| formula | symmetry | case | method | volume [Å³ per atom] | measured |
|---|---|---|---|---|---|
| PbTi2SiO8 | P3m1, trigonal | at 2 GPa | PBEsol | 24 | - |
| VWO5 | Pmn2_1, orthorhombic | - | r2SCAN | 13 | - |
| bismuth oxychloride | Pnma, orthorhombic | - | MACE-MPA-0+D3(BJ) (machine-learned potential) | 19 | BiOCl (P4/nmm): volume 18.59 Å³/atom (diffraction) |
| In3SbSe3Te3 | Pm, monoclinic | - | LDA | 27 | - |